Task: estimate the DFT-PBEsol result for zinc blende aluminium arsenide.
Answer: mean lattice thermal conductivity at 300 K 73.44 W/(m K) and mean lattice thermal conductivity at 300 K with a single isotope of each element 73.44 W/(m K)
Experiment gives AlAs (F-43m) a thermal conductivity of 0.91 W/(cm K), or 91 W/(m K).

Q: What does PET-OMat-S (machine-learned potential) give for dolomite (C2CaMgO6) (-2% (0001) biaxial strain)?
A: The mean lattice thermal conductivity at 300 K is 6.650 W/(m K), the lattice thermal conductivity across the c axis at 300 K is 7.050 W/(m K), the lattice thermal conductivity along the c axis at 300 K is 5.850 W/(m K) and the mean lattice thermal conductivity at 300 K with a single isotope of each element is 6.693 W/(m K).
Experiment gives unstrained C2CaMgO6 (dolomite, R-3) a thermal conductivity of 5.3 W/(m K) (at Earth-surface temperature), a thermal conductivity of 4.7 W/(m K) (single crystal, in the basal plane, 298 K) and a thermal conductivity of 4.3 W/(m K) (single crystal, along c, 298 K).

Q: What does PET-OMAD-S (machine-learned potential) give for antifluorite diberyllium carbide?
A: The mean lattice thermal conductivity at 300 K is 106.0 W/(m K) and the mean lattice thermal conductivity at 300 K with a single isotope of each element is 107.4 W/(m K).
Experiment gives Be2C (Fm-3m) a thermal conductivity of 21 W/(m K) (CaF2 type).

Task: estimate the DFT-PBEsol result for tetragonal AsLi2PZn2 (P-4m2) (2/2 superlattice).
Answer: mean lattice thermal conductivity at 300 K 5.683 W/(m K), lattice thermal conductivity across the c axis at 300 K 5.905 W/(m K), lattice thermal conductivity along the c axis at 300 K 5.238 W/(m K) and mean lattice thermal conductivity at 300 K with a single isotope of each element 5.758 W/(m K)

Q: What does PET-MAD-S 1.6 (machine-learned potential) give for rock salt calcium monotelluride (Fm-3m) (under 8 GPa)?
A: The mean lattice thermal conductivity at 300 K is 29.43 W/(m K) and the mean lattice thermal conductivity at 300 K with a single isotope of each element is 31.91 W/(m K).

Q: What does PET-OMAD-S (machine-learned potential) give for antifluorite dilithium selenide?
A: The mean lattice thermal conductivity at 300 K is 8.996 W/(m K) and the mean lattice thermal conductivity at 300 K with a single isotope of each element is 9.700 W/(m K).

Q: What does PET-MAD-S 1.6+D3(BJ) (machine-learned potential) give for rhombohedral CdCl2 (cadmium dichloride) (R-3m) (under 6 GPa)?
A: The mean lattice thermal conductivity at 300 K is 4.279 W/(m K), the lattice thermal conductivity across the c axis at 300 K is 4.532 W/(m K), the lattice thermal conductivity along the c axis at 300 K is 3.773 W/(m K) and the mean lattice thermal conductivity at 300 K with a single isotope of each element is 4.328 W/(m K).

Task: estimate the PET-OMAD-S (machine-learned potential) result for ScAgSe2 (P-3m1) (-0.75% biaxial strain in the (0001) plane).
Answer: mean lattice thermal conductivity at 300 K 1.021 W/(m K), lattice thermal conductivity across the c axis at 300 K 1.177 W/(m K), lattice thermal conductivity along the c axis at 300 K 0.711 W/(m K) and mean lattice thermal conductivity at 300 K with a single isotope of each element 1.023 W/(m K)

Q: What does PET-MAD-S 1.6 (machine-learned potential) give for alpha-dilithium oxide?
A: The mean lattice thermal conductivity at 300 K is 27.06 W/(m K) and the mean lattice thermal conductivity at 300 K with a single isotope of each element is 28.46 W/(m K).

Q: What does PET-OMat-S (machine-learned potential) give for wurtzite ZnSe (P63mc)?
A: The mean lattice thermal conductivity at 300 K is 13.90 W/(m K), the lattice thermal conductivity across the c axis at 300 K is 13.89 W/(m K), the lattice thermal conductivity along the c axis at 300 K is 13.93 W/(m K) and the mean lattice thermal conductivity at 300 K with a single isotope of each element is 14.60 W/(m K).
In the lab, ZnSe (F-43m) shows a thermal conductivity of 18 W/(m K) (300 K, CVD material) and a thermal conductivity of 19 W/(m K) (300 K). In the lab, ZnSe (cubic, F-43m) shows a thermal conductivity of 18 W/(m K) (single crystal).

Task: estimate the PET-OMat-S (machine-learned potential) result for β-cristobalite silicon(IV) oxide (I-42d).
Answer: mean lattice thermal conductivity at 300 K 12.96 W/(m K), lattice thermal conductivity across the c axis at 300 K 13.53 W/(m K), lattice thermal conductivity along the c axis at 300 K 11.83 W/(m K) and mean lattice thermal conductivity at 300 K with a single isotope of each element 12.98 W/(m K)
Experimentally, SiO2 (amorphous, fused quartz glass) has a thermal conductivity of 1.4 W/(m K). Experimentally, SiO2 (quartz, P3121) has a thermal conductivity of 11.6 W/(m K) (single crystal, along c, 273 K). Experimentally, SiO2 (α) has a thermal conductivity of 6.8 W/(m K) (in the basal plane, 300 K).

Q: What does PET-OMAD-S (machine-learned potential) give for tetragonal AlAs2B (P-4m2)?
A: The mean lattice thermal conductivity at 300 K is 77.68 W/(m K), the lattice thermal conductivity across the c axis at 300 K is 84.13 W/(m K), the lattice thermal conductivity along the c axis at 300 K is 64.78 W/(m K) and the mean lattice thermal conductivity at 300 K with a single isotope of each element is 78.79 W/(m K).

Q: What does PET-MAD-S 1.6 (machine-learned potential) give for trigonal BeMgSe2 (P3m1)?
A: The mean lattice thermal conductivity at 300 K is 17.08 W/(m K), the lattice thermal conductivity across the c axis at 300 K is 18.13 W/(m K), the lattice thermal conductivity along the c axis at 300 K is 14.99 W/(m K) and the mean lattice thermal conductivity at 300 K with a single isotope of each element is 18.49 W/(m K).

Q: What does PET-OMAD-S (machine-learned potential) give for zinc-blende AlP (F-43m) (+2% uniaxial strain along [111])?
A: The mean lattice thermal conductivity at 300 K is 82.67 W/(m K), the lattice thermal conductivity across the c axis at 300 K is 83.63 W/(m K), the lattice thermal conductivity along the c axis at 300 K is 80.75 W/(m K) and the mean lattice thermal conductivity at 300 K with a single isotope of each element is 82.67 W/(m K).
When unstrained AlP (sphalerite, F-43m) is measured, the thermal conductivity is 92 W/(m K) (300 K). When unstrained AlP (zincblende, F-43m) is measured, the thermal conductivity is 90 W/(m K) (298 K).

Q: What does PET-MAD-S 1.6+D3(BJ) (machine-learned potential) give for half-Heusler lithium zinc arsenide (under 12 GPa)?
A: The mean lattice thermal conductivity at 300 K is 20.60 W/(m K) and the mean lattice thermal conductivity at 300 K with a single isotope of each element is 21.29 W/(m K).

Q: What does PET-OMat-S (machine-learned potential) give for KLiTe (P4/nmm) (at 1 GPa)?
A: The mean lattice thermal conductivity at 300 K is 2.649 W/(m K), the lattice thermal conductivity across the c axis at 300 K is 3.172 W/(m K), the lattice thermal conductivity along the c axis at 300 K is 1.604 W/(m K) and the mean lattice thermal conductivity at 300 K with a single isotope of each element is 2.759 W/(m K).

Q: What does PET-OMat-S (machine-learned potential) give for cubic boron nitride (under 4 GPa)?
A: The mean lattice thermal conductivity at 300 K is 803.2 W/(m K) and the mean lattice thermal conductivity at 300 K with a single isotope of each element is 1651 W/(m K).
Experiment gives BN (cubic, F-43m) at ambient pressure a thermal conductivity of 6 W/(cm K) (polycrystal).

Q: What does PET-OMat-S (machine-learned potential) give for trigonal ordered In0.5Al0.5N (P3m1)?
A: The mean lattice thermal conductivity at 300 K is 77.92 W/(m K), the lattice thermal conductivity across the c axis at 300 K is 84.31 W/(m K), the lattice thermal conductivity along the c axis at 300 K is 65.15 W/(m K) and the mean lattice thermal conductivity at 300 K with a single isotope of each element is 78.88 W/(m K).

Task: estimate the PET-OMAD-S+D3(BJ) (machine-learned potential) result for trigonal As2CaZn2 (P-3m1) (under 6 GPa).
Answer: mean lattice thermal conductivity at 300 K 7.277 W/(m K), lattice thermal conductivity across the c axis at 300 K 8.011 W/(m K), lattice thermal conductivity along the c axis at 300 K 5.808 W/(m K) and mean lattice thermal conductivity at 300 K with a single isotope of each element 7.379 W/(m K)

Task: estimate the PET-MAD-S 1.6 (machine-learned potential) result for rutile magnesium difluoride (P42/mnm) (ε_[001] = -2%, uniaxial).
Answer: mean lattice thermal conductivity at 300 K 24.21 W/(m K), lattice thermal conductivity across the c axis at 300 K 19.49 W/(m K), lattice thermal conductivity along the c axis at 300 K 33.64 W/(m K) and mean lattice thermal conductivity at 300 K with a single isotope of each element 24.60 W/(m K)
Experiment gives unstrained MgF2 (P42/mnm) a thermal conductivity of 0.151 W/(cm K) (293 K), a thermal conductivity of 21 W/(m K) (single crystal, in the basal plane) and a thermal conductivity of 0.21 W/(cm K) (single crystal, along c, at 273 or 293 K).

Task: estimate the PET-OMat-S+D3(BJ) (machine-learned potential) result for cubic barium difluoride (Fm-3m) (ε_[001] = +1.2%, uniaxial).
Answer: mean lattice thermal conductivity at 300 K 6.374 W/(m K), lattice thermal conductivity across the c axis at 300 K 6.291 W/(m K), lattice thermal conductivity along the c axis at 300 K 6.541 W/(m K) and mean lattice thermal conductivity at 300 K with a single isotope of each element 6.389 W/(m K)
Experiment gives unstrained BaF2 (Fm-3m) a thermal conductivity of 0.109 W/(cm K), or 10.9 W/(m K) (single crystal, 305 K). Experiment gives unstrained BaF2 (fluorite, Fm-3m) a thermal conductivity of 12 W/(m K) (300 K).

Task: estimate the PET-OMat-S (machine-learned potential) result for tetragonal AsB2Sb (P-4m2).
Answer: mean lattice thermal conductivity at 300 K 252.8 W/(m K), lattice thermal conductivity across the c axis at 300 K 289.2 W/(m K), lattice thermal conductivity along the c axis at 300 K 179.9 W/(m K) and mean lattice thermal conductivity at 300 K with a single isotope of each element 322.8 W/(m K)

Q: What does PET-OMat-S (machine-learned potential) give for cubic boron monoarsenide (-1.5% (001) biaxial strain)?
A: The mean lattice thermal conductivity at 300 K is 1058 W/(m K), the lattice thermal conductivity across the c axis at 300 K is 1052 W/(m K), the lattice thermal conductivity along the c axis at 300 K is 1071 W/(m K) and the mean lattice thermal conductivity at 300 K with a single isotope of each element is 1192 W/(m K).
In experiments on unstrained BAs (F-43m), the thermal conductivity is 1200 W/(m K) (300 K). In experiments on unstrained BAs (cubic, F-43m), the thermal conductivity is 1300 W/(m K). In experiments on unstrained BAs (zincblende, F-43m), the thermal conductivity is 1300 W/(m K) (single crystal, 298 K).

Q: What does PET-OMat-S (machine-learned potential) give for α-silver gallate (R-3m)?
A: The mean lattice thermal conductivity at 300 K is 18.01 W/(m K), the lattice thermal conductivity across the c axis at 300 K is 15.46 W/(m K), the lattice thermal conductivity along the c axis at 300 K is 23.12 W/(m K) and the mean lattice thermal conductivity at 300 K with a single isotope of each element is 18.22 W/(m K).